Computed values

- MgZnO2 [R-3m, #166], +4.5% (0001) biaxial strain: PBEsol atomic volume 10.1 Å^3/atom
- AlBPSb [P3m1, #156], under an applied pressure of 12 GPa: PET-MAD-S 1.6 (machine-learned potential) mean κ_lat (T = 300 K) 91.90 W/(m·K), lattice thermal conductivity perpendicular to the c axis at room temperature 106.3 W/(m·K), κL along the c axis at room temperature 63.05 W/(m·K), mean phonon thermal conductivity κph at room temperature, excluding phonon-isotope scattering 95.86 W/(m·K)
- Zn2STe [P-4m2, #115]: SCAN atomic volume 23.6 Å^3/atom
- L12 TiPd3, +1.6% strain applied along the [001] axis: PBEsol atomic volume 14.5 Å^3/atom; vs expt.: unstrained TiPd3 (Pm-3m): volume 13.94 Å³/atom (diffraction)